Computed values

compound; space group; case; method; remark; result; lab value
YAG (Y3Al5O12); Ia-3d; -; PBE; without LO-TO splitting; maximum zone-center phonon frequency (no LO-TO splitting) 830 cm⁻¹; highest zone-centre phonon = 857 cm⁻¹ (garnet, powder, 300 K, Raman spectroscopy)
beryllium orthosilicate (Be2SiO4); R-3; -; HSE06; -; cell volume per atom 9 Å^3/atom; volume = 8.82 Å³/atom (diffraction)
β-gallium monosulfide; -; -; MS2; -; "shear modulus (isotropic average) 12.1 GPa; isotropic Young's modulus 29.2 GPa; polycrystalline Poisson's ratio ν 0.208; C11 111 GPa; C12 27.0 GPa; C13 2.0 GPa"; C11 = 157 GPa (β, single crystal, Brillouin scattering), C12 = 33.4 GPa (Brillouin scattering by Polian et al.), C13 = 15 GPa (295 K, ultrasound)
orthoferrite samarium ferrite; Pnma; -; PBE0; -; cell volume per atom 12 Å^3/atom; volume = 11.64 Å³/atom (296 K, diffraction)
black orthorhombic caesium lead triiodide; -; -; BLYP; -; cell volume per atom 55 Å^3/atom; volume = 47.46 Å³/atom (295 K, diffraction)
chalcopyrite cadmium germanium diarsenide; I-42d; -; HSEsol; -; θ_Debye 279 K; Debye temperature = 240.9 K (chalcopyrite, calorimetric, extrapolated to 0 K)
eta-Sn4Au; Ccce; -; HSE06; -; "a 6.487 Å; unit-cell edge length b 11.961 Å; unit-cell edge length c 6.521 Å"; a = 6.516 Å (298 K, Bond X-ray diffractometry, on the paper's own axes)
FeSi-type AlPt; -; -; revPBE; -; cell volume per atom 15 Å^3/atom; -
hexagonal rhenium diboride; -; -; r2SCAN+D3; -; "C33 1098 GPa; C44 285 GPa; C66 262 GPa"; C33 = 1023 GPa (hexagonal ReB2 type, 295 K, resonant ultrasound spectroscopy), C44 = 269 GPa (hexagonal ReB2 type, 295 K, resonant ultrasound spectroscopy), C66 = 241 GPa (hexagonal ReB2 type, 295 K, resonant ultrasound spectroscopy)
triclinic cupric tungstate; P-1; -; vdW-DF3-opt2; -; "shear modulus (isotropic average) 53.0 GPa; isotropic Young's modulus 137 GPa; polycrystalline Poisson's ratio ν 0.293; C11 174 GPa; C12 105 GPa; C13 98.5 GPa"; -
caesium silver indium chloride double perovskite; Fm-3m; -; PBE0; -; cell volume per atom 30 Å^3/atom; volume = 28.68 Å³/atom (213 K, diffraction)
Sn2SrSe4; Fdd2; r2SCAN+rVV10 optimized structure; r2SCAN0; it relaxed far from the starting structure; computed bandgap 2.7 eV; -
Pb2Nb2O15Se4; C2/c; -; r²SCAN; -; crystal cohesive energy 4.68 eV/atom; -
delta-Er2S3; P21/m; -; r2SCAN+D3; -; formation energy -2.4 eV/atom; -
stibnite diantimony trisulfide; Pnma; -; LDA; -; "shear modulus (isotropic average) 20.8 GPa; isotropic Young's modulus 52.7 GPa; polycrystalline Poisson's ratio ν 0.268; C11 45.3 GPa; C12 22.4 GPa; C13 18.7 GPa"; -
Sr2CuO2Br2; I4/mmm; -; r2SCAN+D4, with HSE06's ε∞; -; low-frequency dielectric constant 9; -
Fe2VSn; Fm-3m; -; RPBE; -; formation energy 0.0 eV/atom; -
CsCl-type AuY; -; -; LDA; -; formation energy -0.9 eV/atom; -
γ'-MoC; P63/mmc; -; SCAN; -; bulk elastic modulus 354 GPa; -
rock salt europium sulphide; -; -; PBE+D3; -; magnetization M 3.5 μB per atom; saturation moment per atom = 3.42 μB
zinc cobaltite (ZnCo2O4); Fd-3m; -; PET-OMAD, harmonic, on a structure that the potential relaxed and DFT didn't; without LO-TO splitting; maximum zone-center phonon frequency (no LO-TO splitting) 704 cm⁻¹; ZnCo2O4 (spinel, Fd-3m): highest zone-centre phonon = 686.31 cm⁻¹ (A1g, Raman-active modes only, cation-disordered electrodeposited film)
CdTl4I6; P4/mnc; -; r2SCAN+rVV10, corrected for spin-orbit coupling; -; formation energy -0.7 eV/atom; -
osmium(IV) oxide (OsO2); P4_2/mnm; -; MS2; -; formation energy -0.8 eV/atom; formation enthalpy = -295.8 kJ/mol, or -1.022 eV/atom (298.15 K, solid-electrolyte emf with DSC heat capacity)
B2 AuTm; -; -; revTPSS; -; a 3.505 Å; a = 3.516 Å (CsCl type, 298 K)